According to PBE, CrSr3N3 (#176) (pressure: 5 GPa) has a relative volume change of -7.651 %.
According to rSCAN, a freestanding sheet of MoSe2 has an E_vac − E_CBM of 4.09 eV.
According to PBE, C (Fd-3m) (-0.5% biaxial strain in the (001) plane) has an atomic volume of 5.7 Å³ per atom. When unstrained C (Fd-3m) is measured, the volume is 5.67 Å³/atom (diffraction).
According to PBE, La5YO9 (P3m1) (+6.75% shear strain between [0001] and [1-100]) (remark: doubtful) has a CBM effective mass of 1.88 m₀.
According to CHGNet 0.3.0 (machine-learned potential), GdIn3 (Pm-3m) has an aggregate compressional wave velocity VP of 2.854 km s⁻¹, a vt (polycrystal) of 0.915 km s⁻¹ and a ΘD (elastic) of 105.3 K.
At the PBE+D3(BJ) level, Zn6YLiP5 (#107) shows a N(E) within ~0.4 eV of EF of 0.232 states/eV per atom.
According to PBEsol, Pd3Co3Fe2 (#99) has a crystallographic density Dx of 10.23 g/cm³, an average distance from each atom to its closest neighbor of 2.506 Å, a cell parameter a of 3.707 Å, a lattice parameter c of 7.181 Å and an average nearest-neighbor distance at the 12-coordinate Pd site of 2.651 Å.
At the PBE level, GeSi7 (#115) (ε_biax = -3% in the (001) plane, all other strains zero) shows an energy relative to the unstrained structure of 25.47 meV/atom and a mean in-plane normal stress in the tension-positive convention of -6.921 GPa.
At the MACE-MPA-0 (machine-learned potential) level, Ru2Pd2GeSi (#187) shows a lowest optical-branch frequency at the BZ center (negative for an imaginary mode) of 24.58 cm^-1.
At the PBE level, ScAlO3 (Cm) (-3.6% uniaxial strain along [001]) shows a CBM effective mass of 0.85 m₀.
According to AM05, MnNi (#166) (remark: doubtful) has a spin polarization near the Fermi level of -2.36 %.
At the MACE-MPA-0 (machine-learned potential) level, W5TaN6 (#156) shows an elastic modulus C44 of 49.49 GPa, a Poisson's ratio (Hill) of 0.375, an aggregate compressional wave velocity VP of 4.273 km s⁻¹, a vt (polycrystal) of 1.910 km s⁻¹ and a ΘD (elastic) of 280.9 K.
According to PBE, Ti2LaKO6 (#123) (remark: doubtful: it includes the strain energy of another functional's geometry) has a heat of formation of -3.03 eV per atom.
According to PBEsol, CsRbTeI6 (F-43m) (+1.5% uniaxial strain along [001]) has an atomic volume of 43.2 Å³ per atom.
According to HSE06@PBE, Ge3Si3N8 (#174) (biaxially strained by -0.75% in the (0001) plane) has a calculated Eg^dir of 4.745 eV.
According to LDA, MnLiAs (#129) (ε_biax = +1% in the (001) plane, all other strains zero) has a net spin moment of 0.00 Bohr magnetons per atom.
According to PBE+D3(BJ), Ga4Se3S (#156) (ε_biax = +2% in the (0001) plane, all other strains zero) has a hole effective mass (harmonic mean over directions) of 0.225 m₀, an energy relative to the unstrained structure of 6.358 meV/atom and a mean in-plane normal stress in the tension-positive convention of 2.248 GPa.
According to PBEsol, TaLi2SbO6 (#146) (biaxially strained by +1.2% in the (11-20) plane) has a cell parameter a of 5.179 Å, a lattice parameter c of 13.85 Å, a crystallographic density Dx of 6.449 g/cm³, an average distance from each atom to its closest neighbor of 1.973 Å, a d_min(O–first shell) of 1.956 Å and a maximum distance from O to its first-shell neighbors of 2.043 Å.
According to MACE-MPA-0 (machine-learned potential), IrNiSi (Amm2) (remark: without LO-TO splitting) has a highest phonon wavenumber at q = 0 (without LO–TO splitting) of 407 cm^-1.
At the PBEsol level, Zr2CSi (#166) shows a crystallographic density Dx of 5.860 g/cm³, an average distance from each atom to its closest neighbor of 2.424 Å, a cell parameter a of 3.306 Å, a lattice parameter c of 19.99 Å and an average nearest-neighbor distance at the 3-coordinate Zr site of 2.298 Å.
At the PBE level, CdZn4MgO6 (#156) (ε_biax = +1.6% in the (0001) plane, all other strains zero) shows a calculated Eg^dir of 0.458 eV.
At the MACE-MPA-0 (machine-learned potential) level, MnVHf (#74) shows a heat of formation of -0.27 eV per atom.
At the PBEsol level, Fe2PI (#166) shows a heat of formation of -0.11 eV per atom.
According to PBE, GeSiO4 (P63) (remark: doubtful: it includes the strain energy of another functional's geometry) has a heat of formation of -2.17 eV per atom.
According to HSE06, Bi2Te3 (#166) has a calculated bandgap of 0.57 eV. Experimentally, it has a band gap of 0.15 eV (tellurobismuthite).
According to PBEsol, Zr2SrBaO6 (#123) has an atomic volume of 14.3 Å³ per atom.
At the PBE level, Ni2Pd2SiGe3 (#6) (biaxially strained by -1% in the (001) plane) shows a N(E) within ~0.2 eV of EF of 0.298 states/eV per atom.
According to WC, Zn3MgS2Se2 (#156) (pressure: 4 GPa) has a calculated Eg^dir of 1.868 eV.
At the SCAN level, L12 Cu3Pt (same cell size and shape as PtNi3) shows a N(E) within ~0.2 eV of EF of 0.435 states/eV per atom.
According to HSE06, ScGe2SbTe5 (#156) has a calculated bandgap of 0.63 eV.
According to r²SCAN, Mn2TeO6 (P42/mnm) has a net spin moment of 0.89 Bohr magnetons per atom.
According to r²SCAN, rock-salt NaCl (#225) (pressure: 4 GPa) has a melting temperature of 1612 K. When NaCl (NaCl type, Fm-3m) at ambient pressure is measured, the melting point is 1074 K.